First-principles data

According to DFT (r2SCAN), CoAgSi2 in Pmc21 (-3% biaxial strain in the (100) plane, other dimensions held) has a D(E) averaged from about 0.2 eV below to about 0.2 eV above E_F of 0.315 states/eV per atom. At the DFT (PBEsol) level, SnWO5 in Cm (under biaxial strain of +1.5% in the (001) plane, other dimensions fixed) shows an energy relative to the unstrained structure of 5.745 meV/atom and an average of the two in-plane principal stresses (tension taken as positive) of 4.512 GPa. At the HSE06@PBE level, SiO2 in C2221 shows a calculated bandgap of 7.52 eV. Experimentally, SiO2 (phase not stated) has a band gap of 9.0 eV (indirect). At the r2SCAN+rVV10 level, YSc4N5 in I4/m shows a calculated E_g (direct) of 1.016 eV. At the PBE+U level, RbMnSb in P4/nmm (with the lattice vectors of CsMnSb) shows a calculated E_g (direct) of 0.751 eV. According to DFT (LDA), PaCl4 in I41/amd has a max. atomic spin moment m_s of 0.981 Bohr magnetons. At the DFT (PBEsol) level, Co3O4 in Fd-3m (under biaxial strain of +2.4% in the (111) plane) shows a max. atomic spin moment m_s of 2.206 Bohr magnetons and an average of the two in-plane principal stresses (tension taken as positive) of 8.201 GPa. As measured, unstrained Co3O4 (normal spinel, Fd-3m) has an ordered moment of 3.02 μB (for Co). According to HSE06@PBE, Sr2BiTaO6 in Pmm2 has a calculated E_g (direct) of 3.335 eV. According to PET-MAD-S 1.6+D3(BJ) (machine-learned potential), BiPSeTe2 in R3m has an E_f of -0.07 eV/atom. At the DFT (PBE) level, Be15Tm6Fe8 in Fm-3m shows an E_f of -0.07 eV/atom. At the DFT (PBEsol) level, NaLaZr2O6 in Pmma (33% unlike-species pairs, Pmma ordering) shows a V/N of 13.3 Å³/atom. At the DFT (PBE) level, TaNbN2 in Imm2 (58% unlike-species pairs, Imm2 ordering) shows a calculated bandgap of 0.00 eV. At the SCAN level, AlSb (under biaxial strain of +2% in the (001) plane) shows a calculated bandgap of 1.12 eV. In experiments on unstrained AlSb (sphalerite, F-43m), the band gap is 1.58 eV (300 K, indirect). According to DFT (PBE), Sn4CuAu3 in P-3m1 (under biaxial strain of +2% in the (0001) plane) has a DOS(E_F) of 0.358 states/eV per atom, an energy relative to the unstrained structure of 6.920 meV/atom and an average of the two in-plane principal stresses (tension taken as positive) of 2.532 GPa. At the DFT (PBEsol) level, LaTaN2O in Fmmm shows an average electron effective mass of 0.34 m0. According to DFT (PBEsol), MgCdHg3S5 in Imm2 has a volumetric mass density of 6.061 g cm⁻³, a mean distance to the closest neighbouring atom of 2.509 Å, a lattice parameter along the a axis of 4.135 Å, a unit cell dimension b of 4.135 Å, a c lattice constant of 28.80 Å and a mean distance d_avg of the 4 nearest atoms from the S site of 2.520 Å. According to HSE06@PBE, double perovskite Sr2ZnWO6 in P21/c has a calculated E_g (direct) of 5.133 eV. At the PBEsol+SOC level, a two-dimensional crystal of Zn2NBr (isotropic in-plane strain of -2%) (remark: doubtful) shows an electron affinity of 3.57 eV. At the DFT (PBE) level, InGa5PAs5 in P3m1 shows a V/N of 24.4 Å³/atom. According to MACE-MPA-0 (machine-learned potential), cubic BaTiO3 (at a pressure of 3 GPa) has a V/N of 12.9 Å³/atom. Measurements on BaTiO3 (Pm-3m) at ambient pressure find a volume of 13.61 Å³/atom (diffraction). At the MACE-MPA-0 (machine-learned potential) level, LaBiTi2O6 in R32 shows an E_f of -2.77 eV/atom. According to DFT (LDA), Cd4HgS5 in Imm2 has an E_f of -0.59 eV/atom. According to SevenNet-0 (machine-learned potential), FeCoB2 in Amm2 has a bulk modulus B_0 of 276 GPa. According to HSEsol, Cs2PtCl6 in Fm-3m (uniaxially strained by +1.5% along [001], zero transverse strain) has a calculated E_g (direct) of 3.430 eV. In experiments on unstrained Cs2PtCl6 (Fm-3m), the optical gap is 2.16 eV (powder).